* zinc blende indium monophosphide: PET-MAD-S 1.6+D3(BJ) (machine-learned potential) volume per atom 25.4 Å³ per atom; vs experimental value: volume 25.27 Å³/atom (diffraction)
* melonite (nickel ditelluride): PBEsol volume per atom 21.8 Å³ per atom; vs experimental value: volume 22.94 Å³/atom (diffraction)
* sodium yttrium tetrafluoride (R-3m, #166): PET-MAD-S 1.6 (machine-learned potential) volume per atom 13.8 Å³ per atom
* CsRbSnCl<sub>6</sub> (F-43m, #216): PBE volume per atom 33.1 Å³ per atom
* Na<sub>3</sub>Ag<sub>5</sub>Se<sub>4</sub> (P-43m, #215): r2SCAN volume per atom 22.5 Å³ per atom
* tantalum(IV) selenide (P6<sub>3</sub>/mmc, #194): optB88-vdW volume per atom 23.0 Å³ per atom; vs experimental value: volume 21.58 Å³/atom (diffraction)
* arsenolamprite (arsenic): PBE+D3 volume per atom 23.4 Å³ per atom; vs experimental value: volume 22.43 Å³/atom (diffraction)
* VMoC<sub>2</sub> (R-3m, #166): PBEsol volume per atom 9.5 Å³ per atom